* W2Ru4IrPt (space group C2), C2 order: HISS theoretical band gap 0.00 eV
* monoclinic AsS₂ (space group C2/m, #12), uniaxial [010] strain of +2%, laterally clamped: GW (G0W0@r2SCAN) theoretical band gap 1.59 eV
* Ca3Ti2O7 (space group Cmc21), +1.5% biaxial strain in the (001) plane: hybrid DFT (HSE06) theoretical band gap 3.95 eV [expt.: unstrained Ca3Ti2O7 (Cmc21): band gap = 3.94 eV (single crystal, 300 K, optical absorption)]
* rhombohedral Tl₄MnSnF₁₂ (thallium manganese tin fluoride) (space group R-3m, #166), -1% (0001) biaxial strain: DFT (r2SCAN) theoretical band gap 2.77 eV